DFT results

crystal	space group	case	functional	remark	maximum zone-center phonon frequency (no LO-TO splitting) [cm^-1]	lab value
V2CSn MAX phase	P63/mmc	-	PBEsol	without LO-TO splitting	695	-
Ir2Cu2Pd	#166	-	PBEsol	without LO-TO splitting	252	-
In5AlAs3Bi3	#156	-	r2SCAN	without LO-TO splitting	342	-
InSbO2	P63/mmc	-	HSE06	without LO-TO splitting	547	-
ordered PtSe1.2Te0.8	#156	-	HSE06+D3(BJ)	without LO-TO splitting	227	-
xenotime-type gadolinium arsenate	-	strained +2.25% in shear between [110] and [001]	PBE0	without LO-TO splitting	895	unstrained GdAsO4 (I41/amd): highest zone-centre phonon 887 cm⁻¹ (polarised Raman)
Pb3SnS4	#166	external pressure of 8 GPa	PET-MAD-S 1.6 (machine-learned potential)	without LO-TO splitting	276	-
Pt3Al	#221	biaxial ε∥ = +1.6%, (110) plane	MEAM (force field)	without LO-TO splitting	366	-
Cd3ZnSeTe3	R3m	-	Stillinger-Weber (force field)	without LO-TO splitting	287	-
BiScO2S	#99	-	r²SCAN+D3(BJ)	without LO-TO splitting	546	-
PtTe	#166	+1.6% (0001) biaxial strain, out-of-plane dimension fixed	r²SCAN+D3(BJ)	without LO-TO splitting	172	PtTe (R-3m): highest zone-centre phonon 185.1 cm⁻¹ (film, Raman)
Ti2GeC	R3m	-	HISS	without LO-TO splitting	664	-
HfZrSe2Te2	P-3m1	-1% biaxial strain in the (0001) plane	rVV10	without LO-TO splitting	218	-
PtSSe	#166	strained +5.4% in shear between [1-100] and [0001]	rVV10	without LO-TO splitting	310	-
HfGeSe4	#88	+1.2% uniaxial strain parallel to [100]	SevenNet-0 (machine-learned potential)	without LO-TO splitting	205	-
W2Nb5	R-3m	on the lattice of Ta2Nb5	r2SCAN	without LO-TO splitting	223	-
Ga4B2As5Sb	P3m1	-	PET-MAD-S 1.6 (machine-learned potential)	without LO-TO splitting	597	-
WC-type MoN	P-6m2	+0.75% shear strain between [1-100] and [11-20]	PET-MAD-S 1.6 (machine-learned potential)	without LO-TO splitting	396	-
In2Al4P5As	#156	-	PBEsol	without LO-TO splitting	459	-
Sn3Si7	I-4m2	-1% biaxial strain in the (001) plane	SevenNet-0 (machine-learned potential)	doubtful: it relaxed to a cell whose proportions differ from the given one's by over 8%; without LO-TO splitting	432	-
ordered Ta0.5Nb0.5V2	#216	constrained to the ZrNbV4 lattice	MACE-MPA-0 (machine-learned potential)	without LO-TO splitting	223	-
GaBP2	#156	biaxial ε∥ = +3%, (0001) plane	PET-OMAD-S+D3(BJ) (machine-learned potential)	without LO-TO splitting	722	-
Cd2SiS4	#121	+2% uniaxial strain parallel to [100]	PBEsol	without LO-TO splitting	525	-
TiPd3	#139	-	PBEsol	without LO-TO splitting	209	-
LiBa4CuC2O10	#121	+0.75% uniaxial strain parallel to [100]	HSE06	without LO-TO splitting	1499	-
Au2B	#58	-	PBEsol	without LO-TO splitting	545	-
HfNb2TaC4	Pmm2	-	PBEsol	without LO-TO splitting	661	-
NbCoNiAl	#216	-1% uniaxial strain parallel to [111]	SevenNet-l3i5 (machine-learned potential)	without LO-TO splitting	275	-
Ga2In2BN5	#44	-	r2SCAN	without LO-TO splitting	882	-
calcium thioaluminate	#166	-	r²SCAN+D3(BJ)	without LO-TO splitting	599	-
NiZnGa	#47	-	HSE06	without LO-TO splitting	294	-
CaZr2Pt2	#139	-	PET-OMat-S (machine-learned potential)	without LO-TO splitting	220	-